Calculated properties

first-order quasi-harmonic phonons in HSE06 (with r²SCAN's k-mesh correction) gives rhombohedral GaGePN₄ (R3, rhombohedral) a volume at 300 K with vibrations by HSE06 of 11.51 Å³ per atom, a share of the positive part of the expansion at 300 K that modes with a negative Grüneisen parameter cancel, by HSE06 of 9 %, a thermal expansion along a at 300 K by HSE06 of 1.4 10⁻⁶/K, a thermal expansion along b at 300 K by HSE06 of 1.4 10⁻⁶/K, a thermal expansion along c at 300 K by HSE06 of 2.1 10⁻⁶/K and a lowest thermal expansion in any direction at 300 K by HSE06 of 1.4 10⁻⁶/K.

first-order quasi-harmonic phonons in HSE06 (with r²SCAN's k-mesh correction) gives monoclinic ZrW₂N₄ (Cc, monoclinic) a volume at 300 K with vibrations by HSE06 of 11.40 Å³ per atom and a share of the positive part of the expansion at 300 K that modes with a negative Grüneisen parameter cancel, by HSE06 of 0.00 %.

first-order quasi-harmonic phonons in HSE06 (with r²SCAN's k-mesh correction) predicts that Sc3HfSi4O13N (C2/m) has a volume at 300 K with vibrations by HSE06 of 11.69 Å³ per atom and a share of the positive part of the expansion at 300 K that modes with a negative Grüneisen parameter cancel, by HSE06 of 20 %.

first-order quasi-harmonic phonons in HSE06 (with r²SCAN's k-mesh correction) gives aragonite-type PrBO₃ a volume at 300 K with vibrations by HSE06 of 12.22 Å³ per atom and a share of the positive part of the expansion at 300 K that modes with a negative Grüneisen parameter cancel, by HSE06 of 0.00 %.

first-order quasi-harmonic phonons in HSE06 (with r²SCAN's k-mesh correction) gives delafossite CuGaO₂ a volume at 300 K with vibrations by HSE06 of 11.10 Å³ per atom and a share of the positive part of the expansion at 300 K that modes with a negative Grüneisen parameter cancel, by HSE06 of 1 %. In the lab, CuGaO2 (R-3m) shows a volume of 11.32 Å³/atom (diffraction).

first-order quasi-harmonic phonons in HSE06 (with r²SCAN's k-mesh correction) gives orthorhombic ScSbO₄ (Cmmm, orthorhombic) a volume at 300 K with vibrations by HSE06 of 11.90 Å³ per atom, a share of the positive part of the expansion at 300 K that modes with a negative Grüneisen parameter cancel, by HSE06 of 11 %, a thermal expansion along a at 300 K by HSE06 of 7.1 10⁻⁶/K, a thermal expansion along b at 300 K by HSE06 of 0.6 10⁻⁶/K, a thermal expansion along c at 300 K by HSE06 of 4.9 10⁻⁶/K and a lowest thermal expansion in any direction at 300 K by HSE06 of 0.6 10⁻⁶/K.

first-order quasi-harmonic phonons in HSE06 (with r²SCAN's k-mesh correction) gives trigonal Al₂Ta₆O₁₁ (P-3m1, trigonal) a volume at 300 K with vibrations by HSE06 of 11.71 Å³ per atom and a share of the positive part of the expansion at 300 K that modes with a negative Grüneisen parameter cancel, by HSE06 of 2 %.

first-order quasi-harmonic phonons in HSE06 (with r²SCAN's k-mesh correction) gives cubic Mg₄B₆O₁₃ (I-43m, cubic) a volume at 300 K with vibrations by HSE06 of 9.17 Å³ per atom and a share of the positive part of the expansion at 300 K that modes with a negative Grüneisen parameter cancel, by HSE06 of 12 %.

first-order quasi-harmonic phonons in HSE06 (with r²SCAN's k-mesh correction) predicts that rhombohedral Ca₃Mg₂O₂N₂ (R-3m, rhombohedral) has a volume at 300 K with vibrations by HSE06 of 13.62 Å³ per atom, a share of the positive part of the expansion at 300 K that modes with a negative Grüneisen parameter cancel, by HSE06 of 0.00 %, a thermal expansion along a at 300 K by HSE06 of 9.4 10⁻⁶/K, a thermal expansion along b at 300 K by HSE06 of 9.4 10⁻⁶/K, a thermal expansion along c at 300 K by HSE06 of 17.6 10⁻⁶/K and a lowest thermal expansion in any direction at 300 K by HSE06 of 9.4 10⁻⁶/K.

first-order quasi-harmonic phonons in HSE06 (with r²SCAN's k-mesh correction) predicts that cubic Mg₄B₆O₁₂S (I-43m, cubic) has a volume at 300 K with vibrations by HSE06 of 9.93 Å³ per atom and a share of the positive part of the expansion at 300 K that modes with a negative Grüneisen parameter cancel, by HSE06 of 20 %.

first-order quasi-harmonic phonons in HSE06 (with r²SCAN's k-mesh correction) predicts that rhombohedral RhBO₃ (R-3c, rhombohedral) has a volume at 300 K with vibrations by HSE06 of 8.99 Å³ per atom and a share of the positive part of the expansion at 300 K that modes with a negative Grüneisen parameter cancel, by HSE06 of 4 %.

first-order quasi-harmonic phonons in HSE06 (with r²SCAN's k-mesh correction) predicts that beta-Y₂Si₂O₇ has a volume at 300 K with vibrations by HSE06 of 13.09 Å³ per atom and a share of the positive part of the expansion at 300 K that modes with a negative Grüneisen parameter cancel, by HSE06 of 36 %. Measurements on it find a volume of 12.91 Å³/atom (100 K, diffraction).